Formula & Symmetry & Case & Method & V/N [Å^3/atom] & expt. \\
\hline
TbOs2P & P21/c & no spin & r2SCAN & 16.7 & - \\
TaVO5 & Pnma & - & r2SCAN & 16.4 & volume = 16.19 Å³/atom (diffraction) \\
CsY2CuSe4 & Cmcm & - & HSE06 & 27.5 & - \\
Ba2InAlO5 & P-6m2 & - & HSE06 & 16.6 & Ba2InAlO5 (P63/mmc): volume = 15.78 Å³/atom (diffraction) \\
YAl13N14 & C222 & - & r2SCAN & 10.9 & - \\
RhCu3H & P6_3mc & - & r2SCAN & 10.2 & - \\
Lu3ScO6 & R-3 & - & HSE06 & 13.4 & - \\
HfNb4C5 & I4/mmm & - & PBEsol & 11.2 & - \\
potassium orthotungstate (K2WO4) & C2/m & - & r2SCAN & 18.3 & volume = 18.36 Å³/atom (diffraction) \\
Li2PbHgTe4 & I-42m & - & r2SCANh & 33.5 & - \\
FeNi2Rh3 & Cmmm & - & r2SCAN & 12.7 & - \\
Li2Ba2SrCaSi2N6 & Cc & - & r2SCAN & 15.5 & - \\
Ti15WO32 & Fmmm & - & r2SCANh & 10.4 & - \\
Ni2PtB3 & Cmcm & - & r2SCAN & 8.9 & - \\
NiRh3Al5O & P-4m2 & - & r2SCAN & 12.8 & - \\
L12 Fe3Al & Pm-3m & - & r2SCAN & 12.1 & - \\